Compound  Space group  System  Functional  Result  lab value
In5As2Sb3  R-3m  -  r2SCAN  lattice parameter a 4.137 angstrom; cell length c 52.89 angstrom; mass per unit volume 6.922 g/cm3; average nearest-neighbor distance 2.923 angstrom  -
SeO3  Cmcm  at 1 gigapascals  rev-vdW-DF2  mean atomic volume 17.7 A^3/atom  SeO3 (P-421c) at ambient pressure: volume 15.32 Å³/atom (diffraction)
CsCl-type InTe  -  at 6 gigapascals  r2SCAN  lattice parameter a 3.722 angstrom; mass per unit volume 7.805 g/cm3; average nearest-neighbor distance 3.224 angstrom; distance from tellurium to the closest atom in its first coordination shell 3.224 angstrom; distance from Te to its farthest first-shell neighbor 3.224 angstrom; volume strain ε_V -10.45 %  InTe (tetragonal, I4/mcm) at ambient pressure: density 6.29 g/cm³
MgNi2  Pnma  -  r2SCAN  mean atomic volume 12.3 A^3/atom  MgNi2 (P63/mmc): volume 13.29 Å³/atom (diffraction)